MgLi2SiTe4 (I-42m), +2% [100] uniaxial strain by r2SCAN -> unit-cell edge length c 12.55 Å, density ρ 3.925 g/cm^3, mean NN distance 2.620 Å, shortest Li nearest-neighbour distance 2.731 Å, longest Li bond length in the first coordination shell 2.736 Å, average lateral strain -0.785 %
YGaN2 (P-4m2), +1% uniaxial strain along [100] by r2SCAN -> unit-cell edge length c 4.818 Å, density ρ 5.272 g/cm^3, mean NN distance 2.075 Å, shortest Ga nearest-neighbour distance 2.021 Å, longest Ga bond length in the first coordination shell 2.031 Å, average lateral strain -0.339 %
SrMgAsI (R-3m) by r2SCAN+D3(BJ) (remark: doubtful) -> unit-cell edge length c 44.09 Å
B2PAs (P-4m2), +1.5% equibiaxial strain in (100) by HSE06 -> unit-cell edge length c 4.720 Å, density ρ 4.112 g/cm^3, mean NN distance 2.009 Å, shortest As nearest-neighbour distance 2.056 Å, longest As bond length in the first coordination shell 2.072 Å, out-of-plane strain normal to (100) -0.349 %
Cs2MgI2Cl2 (I4/mmm), -1.5% [100] uniaxial strain by r2SCAN -> unit-cell edge length c 18.58 Å, density ρ 3.914 g/cm^3, mean NN distance 2.981 Å, shortest Cl nearest-neighbour distance 2.618 Å, longest Cl bond length in the first coordination shell 2.681 Å, average lateral strain 0.516 %
D022 TaAl3, -0.5% equibiaxial strain in (100) by r2SCAN -> unit-cell edge length c 8.462 Å, density ρ 7.000 g/cm^3, mean NN distance 2.709 Å, shortest Al nearest-neighbour distance 2.709 Å, longest Al bond length in the first coordination shell 2.860 Å, out-of-plane strain normal to (100) 0.294 % [experimental value: unstrained TaAl3 (DO22, I4/mmm): a = 3.84, c = 8.56 Å; unstrained TaAl3 (I4/mmm): density = 6.9 g/cm³]
Ru3RhSn8 (P422), +1% biaxial strain in the (100) plane by PBEsol -> unit-cell edge length c 5.750 Å, density ρ 9.616 g/cm^3, mean NN distance 2.778 Å, shortest Sn nearest-neighbour distance 2.769 Å, longest Sn bond length in the first coordination shell 3.583 Å, out-of-plane strain normal to (100) -0.710 %
rhombohedral KNbO3 (R3m), -1% equibiaxial strain in (11-20) by r2SCAN -> unit-cell edge length c 6.915 Å, density ρ 4.656 g/cm^3, mean NN distance 2.060 Å, shortest O nearest-neighbour distance 1.889 Å, longest O bond length in the first coordination shell 2.136 Å, out-of-plane strain normal to (11-20) 0.686 % [experimental value: unstrained KNbO3 (distorted perovskite, Amm2): density = 4.62 g/cm³]
Ba2LaTaO6 (R-3), -1.2% equibiaxial strain in (10-10) by HSE06 -> unit-cell edge length c 14.62 Å, density ρ 7.205 g/cm^3, mean NN distance 2.174 Å, shortest Ba nearest-neighbour distance 2.704 Å, longest Ba bond length in the first coordination shell 2.759 Å, out-of-plane strain normal to (10-10) 1.242 %
PbHfO3 (R-3) by r2SCAN (remark: doubtful: two programs disagree under PBEsol) -> unit-cell edge length c 19.96 Å
Lu2InBiO6 (R3) by r2SCAN (remark: doubtful: two programs disagree under PBEsol) -> unit-cell edge length c 15.00 Å
ordered Sn0.25Si0.75 (P-4m2), -3% [100] uniaxial strain by r2SCAN -> unit-cell edge length c 5.814 Å, density ρ 3.669 g/cm^3, mean NN distance 2.417 Å, shortest Si nearest-neighbour distance 2.366 Å, longest Si bond length in the first coordination shell 2.558 Å, average lateral strain 0.613 %
Ti2Rh (I4/mmm), -0.5% equibiaxial strain in (100) by r2SCAN -> unit-cell edge length c 9.757 Å, density ρ 7.278 g/cm^3, mean NN distance 2.671 Å, shortest Rh nearest-neighbour distance 2.671 Å, longest Rh bond length in the first coordination shell 2.671 Å, out-of-plane strain normal to (100) 0.376 % [experimental value: unstrained Ti2Rh (MoSi2 type, I4/mmm): a = 3.078, c = 9.882 Å; unstrained Ti2Rh (phase not stated): density = 6.76 g/cm³]
TaPd (P4/nmm), -0.8% [100] uniaxial strain by r2SCAN -> unit-cell edge length c 6.075 Å, density ρ 14.57 g/cm^3, mean NN distance 2.693 Å, shortest Ta nearest-neighbour distance 2.693 Å, longest Ta bond length in the first coordination shell 3.305 Å, average lateral strain 0.345 %
antiferrodistortive SrTiO3, -1% [100] uniaxial strain by r2SCAN -> unit-cell edge length c 7.851 Å, density ρ 5.141 g/cm^3, mean NN distance 2.092 Å, shortest Sr nearest-neighbour distance 2.654 Å, longest Sr bond length in the first coordination shell 2.873 Å, average lateral strain 0.234 % [experimental value: unstrained SrTiO3 (Pm-3m): density = 5.13 g/cm³ (synthetic); unstrained SrTiO3 (tetragonal, I4/mcm): a = 5.51, c = 7.798 Å (below 105 K)]
MnOsAl (P4/nmm), +1% [100] uniaxial strain by r2SCAN -> unit-cell edge length c 9.318 Å, density ρ 11.99 g/cm^3, mean NN distance 2.498 Å, shortest Al nearest-neighbour distance 2.494 Å, longest Al bond length in the first coordination shell 2.861 Å, average lateral strain -0.334 %
ferroelectric LiNbO3 (R3c), +0.5% equibiaxial strain in (11-20) by HSE06 -> unit-cell edge length c 13.91 Å, density ρ 4.632 g/cm^3, mean NN distance 1.905 Å, shortest Li nearest-neighbour distance 2.062 Å, longest Li bond length in the first coordination shell 2.249 Å, out-of-plane strain normal to (11-20) -0.301 % [experimental value: unstrained LiNbO3 (R3c): a = 5.152, c = 13.869 Å (293 K, diffraction), density = 4700 kg/m³ (single crystal, trigonal 3m)]
GeBi2Te4 (R-3m), -3.6% [1-100] uniaxial strain by r2SCAN+rVV10 -> unit-cell edge length c 42.56 Å, density ρ 7.407 g/cm^3, mean NN distance 2.995 Å, shortest Te nearest-neighbour distance 2.960 Å, longest Te bond length in the first coordination shell 3.255 Å, average lateral strain 1.167 % [experimental value: unstrained GeBi2Te4 (hexagonal, R-3m): a = 4.324, c = 41.38 Å; unstrained GeBi2Te4 (trigonal, R-3m): density = 7.512 g/cm³ (X-ray density)]
K2NiF4-type Sr2MnO4, +1.2% equibiaxial strain in (100) by r2SCAN (remark: not the ground state) -> unit-cell edge length c 12.61 Å, density ρ 5.350 g/cm^3, mean NN distance 2.097 Å, shortest Sr nearest-neighbour distance 2.554 Å, longest Sr bond length in the first coordination shell 2.695 Å, out-of-plane strain normal to (100) -0.607 % [experimental value: unstrained Sr2MnO4 (K2MgF4 type, I4/mmm): a = 3.79, c = 12.43 Å]
TiAl3 (Pmmm) by r2SCAN (remark: doubtful: two programs disagree under PBEsol) -> unit-cell edge length c 5.504 Å
Pb2MgN6C6O6 (R-3) by HSE06 (remark: doubtful: two programs disagree under PBEsol) -> unit-cell edge length c 17.04 Å
O (P4_2/mnm), P = 4.5 GPa by HSE06+D3 -> unit-cell edge length c 3.179 Å, density ρ 1.994 g/cm^3 [experimental value: O (solid) at ambient pressure: density = 1.568 g/cm³ (0 K)]
TeS2 (C2) by r2SCAN+D3(BJ) -> unit-cell edge length c 4.904 Å, density ρ 3.920 g/cm^3, β angle of the conventional unit cell 90.19 degrees, shortest S nearest-neighbour distance 2.071 Å, longest S bond length in the first coordination shell 2.071 Å
WPt2Cu (P4/mmm), +0.75% equibiaxial strain in (100) by r2SCAN -> unit-cell edge length c 7.496 Å, density ρ 18.25 g/cm^3, mean NN distance 2.703 Å, shortest Cu nearest-neighbour distance 2.689 Å, longest Cu bond length in the first coordination shell 2.800 Å, out-of-plane strain normal to (100) -0.562 %